Simulation summary

La4GaSb [C2/c], (100) surface, 12.3 Å film by HISS => DOS near E_F (about ±0.2 eV) 0.861 states/eV per atom
K₂PbO₃ [Cmc2₁], P_{O} center (next to 2 Pb), substituted fraction x = 1/18 by DFT-PBEsol => energy of substitution 4.16 eV
Ga₂Al₂PSb₃ [Pmm2] by r2SCAN+D3(BJ) => formation energy -0.29 eV/atom
MgCo₄Ge₆(100) [I4̄2m], 9.1 Å thick film by DFT-r2SCAN => DOS near E_F (about ±0.2 eV) 0.420 states/eV per atom, spin polarization around the Fermi energy -0.49 %, maximum atom-resolved spin moment 1.518 Bohr magnetons
CdHgSe₂(010) [Cm], 10.8 Å thick film by SevenNet-0 (machine-learned potential) => E_surf 0.19 J/m²
FePt₂(001) [I4/mmm], 22.6 Å thick film by DFT-r2SCAN => magnetic moment per atom 1.33 Bohr magnetons per atom
Cu2SnS3 [Imm2], (010) surface, 17.1 Å film by r2SCAN+SOC => ionization energy 4.85 eV [experimental value: Cu2SnS3 (Cc): ionisation energy 5.18 eV (powder, photoemission yield spectroscopy)]
PtTeSe₄ [C2/m], nanosheet, 2-layer stack by HSE06+D3(BJ) => computed band gap 0.61 eV
CdSn₂Te₃ [I4/mmm], Te_{Sn}[0] center, relative to the pure elements, supercell of 30 atoms by DFT-PBEsol => E_f 0.97 eV
Ca2Cu3ZnGa4 [P-4m2] by DFT-PBEsol => DOS near E_F (about ±0.4 eV) 0.403 states/eV per atom
RhAsP(100) [P2₁/c], 10.9 Å thick film by DFT-PBEsol => E_surf 1.19 J/m²
In₃Ga₃SeTe₅ [Cm] by HISS => computed direct band gap 1.729 eV, orientationally averaged effective hole mass (harmonic average) 0.434 m_e
Ir₃PtCu₄ [C2/m], Mn_{Cu} center (next to 6 Cu and 6 Ir), substituted fraction x = 1/16 by vdW-DF2 (remark: doubtful: it includes the strain energy of another functional's geometry) => energy of substitution -1.28 eV
CsAuF₆(112̄0) [R3̄m], 4.0 Å thick film by DFT-r2SCAN => CBM depth below vacuum 6.16 eV
SbSe₂ [R3̄m], nanosheet, 1-layer-thick film by r2SCAN+rVV10 (remark: doubtful: it includes the strain energy of another functional's geometry) => formation energy -0.10 eV/atom
Ga₂NAs [Pmc2₁], V_{Ga}[0] center (site 1 of 2), relative to the pure elements, supercell of 32 atoms by DFT-r2SCAN => E_f 2.68 eV
YSc₂InN₄(110) [Imma], 4.6 Å thick film by DFT-PBEsol => CBM depth below vacuum 2.54 eV
Ti₆NiAs₂, slab model of the (101̄0) surface, approximately 12 Å thick, indexed in the ordered unit cell, with Zr on the outermost Ti sites by DFT-HSE06 => computed band gap 0.00 eV
CoNi₄Al₅ [C2/m] by PET-OMat-S (machine-learned potential) => cell volume per atom 12.0 A^3/atom
MgCo3Al2 [P4/mmm], (110) surface, 4.0 Å film by DFT-PBEsol => DOS near E_F (about ±0.2 eV) 1.121 states/eV per atom, spin polarization around the Fermi energy -53.16 %, maximum atom-resolved spin moment 1.338 Bohr magnetons
ScIBr [P21/m] by rVV10 => bulk modulus B 23 GPa
Hf5Ti3C8 [P1], neutral Ti-on-Hf antisite (site 3 of 5), 48-atom cell by HISS => DOS near E_F (about ±0.4 eV) 0.089 states/eV per atom
Mn₂Fe₉Co₅ [P4/mmm], V_{Co}[0] center (site 3 of 3), 32 atoms per supercell by DFT-PBEsol => DOS near E_F (about ±0.4 eV) 0.958 states/eV per atom, spin polarization around the Fermi energy 5.96 %, net spin magnetic moment per cell 64.87 Bohr magnetons, maximum atom-resolved spin moment 2.599 Bohr magnetons
Y₂SSe₂(010) [Immm], 5.6 Å thick film by mBEEF (remark: doubtful: it includes the strain energy of another functional's geometry) => E_surf 0.35 J/m²